With LC-ωPBE, we obtain for Be3HgS4 (P-43m, #215) a calculated E_gap of 8.50 eV.
With MS-B86bl, we obtain for Sr2Pd4As3Pb (P-4m2, #115) ((110) plane strained biaxially by -2.25%, remaining dimensions unchanged) a D(E) averaged from about 0.2 eV below to about 0.2 eV above EF of 0.510 states/eV per atom and a mean in-plane stress σ∥ (positive = tensile) of -5.020 GPa.
Calculations on Sc2S3 (R-3m, #166) with r²SCAN+D3(BJ) yield a median energy of optical transitions of 4.885 eV.
With rev-vdW-DF2, we obtain for LiYO2 (P4/nmm, #129) an incompressibility of 117 GPa.
Calculations on CsMgIrCl6 (P312) with HSE yield a calculated direct band gap of 3.927 eV and a median energy of optical transitions of 10.75 eV.
Calculations on Ag2CdGeSe3Te (Cm, #8) ([100] axis strained uniaxially by +0.5%) with SOGGA yield an E(ε) − E(0) of 0.084 meV atom⁻¹ and a uniaxial tensile stress (negative in compression) of 0.218 GPa.
Calculations on MgZrCo2 (Fm-3m, #225) (+3% isotropic strain within the (110) plane) with PBEsol+DMFT yield a maximum dynamically screened moment of a d shell in the paramagnetic state of 0.163 μB, a largest instantaneous d-electron local moment of 1.410 μB and a quasiparticle mass enhancement of 1.444.
With LDA, we obtain for Li3TaSSe3 (R3m, #160) an average volume per atom of 27.3 Å³/atom.
Calculations on NbCo3Ni2 (P4/mmm, #123) with WC yield a net spin moment of 0.89 μB per atom.
Calculations on Lu4ScIn5 (P4/mmm, #123) with PET-OMat-S (machine-learned potential) (remark: doubtful: it relaxed to a cell whose proportions differ from the given one's by over 8%) yield a formation energy per atom of -0.41 eV/atom.
Calculations on Ni4Cd3Al (I4/mmm, #139) with r²SCAN+rVV10 yield a D(E) averaged from about 0.2 eV below to about 0.2 eV above EF of 0.566 states/eV per atom.
Calculations on La2O2Te (I4/mmm, #139) with GGA-PBEsol yield an average volume per atom of 21.6 Å³/atom. As measured, it has a volume of 22.13 Å³/atom (diffraction).
With PET-MAD-S 1.6 (machine-learned potential), we obtain for Mg8Pt4Pd2LiZn (P2/m, #10) an incompressibility of 86 GPa.
Calculations on pyrite-type IrSe2 with HSE yield a calculated E_gap of 0.00 eV. Experiment gives IrSe2 (Pnma) an optical gap of 1.0 eV (298 K, approximate).
With OFR2, we obtain for Tl5CuO2Te (P4/mmm, #123) an average volume per atom of 27.5 Å³/atom.
With r²SCANh, we obtain for alpha-tetrathiafulvalene (C6H4S4) (P21/c) (+1.5% biaxial strain in the (001) plane) a calculated direct band gap of 2.169 eV.
With GGA-PBEsol, we obtain for K2FeSe2 (Ibam, #72) a Debye characteristic temperature from elastic data of 195.0 K.
Calculations on TiReSe4 (P2/m, #10) with rev-vdW-DF2 yield a ρ of 7.463 g/cc, an average nearest-neighbor distance of 2.537 angstrom, an a of 5.836 angstrom, a lattice constant b of 3.373 angstrom, a unit-cell parameter c of 6.217 angstrom and an interaxial angle β in the conventional cell of 90.31 °.
Calculations on MoAs2 (Cmc2_1, #36) (+2% isotropic strain within the (001) plane) with PET-OMat-S (machine-learned potential) yield an average volume per atom of 17.7 Å³/atom. Experiment gives unstrained MoAs2 (C2) a volume of 16.77 Å³/atom (diffraction).
With HSE12, we obtain for MgHf5 (P-62m, #189) a calculated E_gap of 0.00 eV.
Calculations on CoMoAs2 (P6_3/mmc, #194) with HSE yield an average volume per atom of 14.5 Å³/atom.
With GGA-PBEsol, we obtain for Ru3B2 (Imma, #74) an average volume per atom of 11.1 Å³/atom.
With SevenNet-0 (machine-learned potential), we obtain for PtAu2AgIn2 (R3m) an average volume per atom of 22.1 Å³/atom.
With GGA-PBEsol, we obtain for CdZn3SnO6 (R3m, #160) an average volume per atom of 12.6 Å³/atom.
With r²SCAN, we obtain for Pb3TeSeI2 (Cm, #8) an average volume per atom of 38.8 Å³/atom.
Calculations on C2As2F12N2Te4 (P2_1/c, #14) (under 8 GPa pressure) with DSH yield a calculated direct band gap of 2.228 eV.
Calculations on Cu10AlIn (P-62m) with SCAN+rVV10 yield a R(589 nm) of 79.70 %, an extinction coefficient at 589 nm of 4.051, an index of refraction n for 193 nm light of 1.196 and an extinction coefficient at 193 nm of 1.706.
Calculations on CrAl (Fd-3m) (+3% biaxial strain in the (110) plane) with GGA-PBEsol yield a net spin moment of 0.00 μB per atom.
Calculations on Ti2SnSSe5 (P3m1, #156) (constrained to the Hf2SnSSe5 lattice) with r²SCAN+D3(BJ) yield an average nearest-neighbor distance of 2.607 angstrom and a mean distance d_avg of the 6 nearest atoms from the Ti site of 2.577 angstrom.
With SevenNet-l3i5 (machine-learned potential), we obtain for ordered Hf0.5Zr0.5CoNiZn (P-4m2, #115) a lowest optical phonon frequency at Γ (imaginary shown as negative) of -47.31 1/cm.
With GGA-PBEsol, we obtain for CaSn2Te3 (P-3m1, #164) (+1% isotropic strain within the (0001) plane) an electron band mass of 0.16 m_e.
Calculations on Pt2AgNiSi4 (Pm, #6) (+1.5% isotropic strain within the (001) plane) with r²SCAN yield an a of 5.595 angstrom, a lattice constant b of 3.604 angstrom, a unit-cell parameter c of 5.940 angstrom, a ρ of 9.277 g/cc, an average nearest-neighbor distance of 2.388 angstrom and a smallest first-neighbour distance of nickel of 2.357 angstrom.